Computed values

We ran PBEsol on InGa₂AlAs₄ [No. 25] (under biaxial strain of -1.6% in the (001) plane) and found that its theoretical smallest direct gap is 0.471 eV. We ran GW (G0W0 from HSE06) on NaAg₃SnSe₄ [No. 215] and found that its theoretical smallest direct gap is 1.687 eV. We ran PBE0@PBE on LiSrAs [No. 187] and found that its theoretical smallest direct gap is 2.227 eV. We ran HSE06 on Sc₂InGaN₄ [No. 10] and found that its theoretical smallest direct gap is 3.052 eV. We ran vdW-DF2 on LiCuSc₂Se₄ [No. 121] (+5.4% shear, axes [100] and [001]) and found that its theoretical smallest direct gap is 1.533 eV. We ran GW (G0W0 from PBEsol) on K₂GeCl₆ [No. 87] (+3% shear, axes [100] and [001]) and found that its theoretical smallest direct gap is 4.597 eV. When LaLuCu₂O₂Se₂ [No. 99] (-1.6% [100] uniaxial strain) is calculated with HSE06, the theoretical smallest direct gap is 2.124 eV. When wurtzite BP ([112̄0] axis strained by +3%, remaining dimensions unchanged) is calculated with evGW@r²SCAN, the theoretical smallest direct gap is 3.494 eV. Experiment gives BP (F-43m) a smallest direct gap of 4.25 eV (film, photo- and electroreflectance). We ran HSE06 on Sc₂GaAlN₄ [No. 123] (at a pressure of 2.5 GPa) and found that its theoretical smallest direct gap is 1.924 eV. We ran PBEsol on MgBeCd₄Se₂Te₄ [No. 5] (+1% [010] uniaxial strain) and found that its theoretical smallest direct gap is 0.900 eV. When Li₄HF₃ [No. 221] (+2.25% shear, axes [110] and [001]) is calculated with HSE06, the theoretical smallest direct gap is 8.596 eV, the energy relative to the unstrained cell is 0.788 meV/atom and the shear stress is 1.390 GPa. We ran MS1 on Li₃LaSb₂ [No. 164] (same cell size and shape as Li₃LaBi₂) and found that its theoretical smallest direct gap is 0.937 eV.